Simulation summary

We ran r²SCAN+U on the copper titanium oxide CuTi$_{2}$O$_{5}$ (#9) and found that its largest atomic moment is 0.62 μB, its magnetisation is 0.00 T and its lead of parallel spins over the best other order is -14 meV per magnetic atom.
We ran DFT-r2SCAN on CaAl$_{2}$O(BO$_{3}$)$_{2}$ (#155) and found that its volume is 13.1 Å³ per atom.
We ran HSEsol on CsK2Cd3As3 (P-62m) and found that its computed band gap is 0.36 eV.
We ran DFT-r2SCAN on PdTl2Pb2 (P4/mnc) and found that its density is 11.49 g/cm³, its energy above competing phases is 58 meV/atom, its cohesive energy is 2.85 eV/atom and its states at Fermi level is 0.52 per eV per atom.
When NaCeSi2N4 (I-4) is calculated with DFT-PBE, the volume is 12.4 Å³ per atom.
We ran DFT-r2SCAN on Li2LaGaS4 (I-42m, tetragonal) and found that its energy of formation is -1.65 eV per atom.
We ran DFT-HSE06 on the cesium calcium hydride Cs$_{2}$CaH$_{4}$ (#139) and found that its computed least direct gap is 4.09 eV.
We ran r²SCAN+D4 on P4TeS4 (P-1) and found that its energy of formation is -0.09 eV per atom.
We ran DFT-r2SCAN on HfBe$_{2}$ intermetallic (#191) and found that its volume is 13.1 Å³ per atom.
When ZnCr$_{2}$O$_{2}$Cl$_{4}$ (#8) is calculated with DFT-r2SCAN, the energy of formation is -1.80 eV per atom.
We ran DFT-HSE06 on CsTaB$_{2}$O$_{6}$ (#31) and found that its computed least direct gap is 5.37 eV, its computed band gap with spin-orbit coupling is 5.01 eV, its density is 4.89 g/cm³ and its energy above competing phases is -23 meV/atom.
We ran DFT-r2SCAN on LiIn$_{2}$ intermetallic (#194) and found that its volume is 24.1 Å³ per atom.
When the calcium iron arsenide CaFeAs$_{2}$ (#2) is calculated with DFT-r2SCAN, the density is 5.07 g/cm³, the energy above competing phases is -26 meV/atom, the cohesive energy is 3.85 eV/atom and the states at Fermi level is 0.05 per eV per atom.
When CeAuSn intermetallic (#186) is calculated with DFT-r2SCAN, the net moment is 0.00 μB per atom.
We ran r²SCAN+U on the nickel technetium fluoride NiTcF$_{6}$ (#14) and found that its largest atomic moment is 1.74 μB, its magnetisation is 0.11 T and its lead of parallel spins over the best other order is -19 meV per magnetic atom.
We ran DFT-r2SCAN on the manganese cobalt arsenide MnCoAs (#194) and found that its largest atomic moment is 3.76 μB, its magnetisation is 1.41 T, its size of the spin polarisation at Fermi level is 8 % and its lead of parallel spins over the best other order is 40 meV per magnetic atom.
When NiBeSi (Pnma) (no spin) is calculated with DFT-r2SCAN, the energy of formation is -0.29 eV per atom.
When the lithium iron molybdenum oxide Li$_{7}$Fe$_{7}$Mo$_{2}$O$_{16}$ (#12) is calculated with r²SCAN+U, the density is 4.83 g/cm³.
We ran r²SCAN+rVV10 on Ba$_{3}$Mg$_{2}$Sb$_{2}$Te$_{2}$ (#166) and found that its net moment is 0.00 μB per atom.
We ran DFT-r2SCAN on ferroelectric rubidium dihydrogen orthophosphate (#43) and found that its volume is 13.3 Å³ per atom. When it is measured, the volume is 13.04 Å³/atom (diffraction).
When monticellite (calcium magnesium orthosilicate) (#62) is calculated with DFT-HSE06, the computed least direct gap is 6.52 eV, the density is 3.05 g/cm³ and the energy above competing phases is -17 meV/atom. Measurements on it find a density of 3.03 g/cm³ (olivine).
When Pt2B (Cmc21) (no spin) is calculated with DFT-r2SCAN, the density is 16.71 g/cm³, the cohesive energy is 6.10 eV/atom and the states at Fermi level is 0.291 per eV per atom.
When antiperovskite YPd$_{3}$B is calculated with DFT-r2SCAN, the shear modulus is 18 GPa and the Young's modulus is 52 GPa.
When TiRuAs (Pnma) is calculated with DFT-r2SCAN, the spin polarisation of the current, negative for the minority spin is 0.0 %.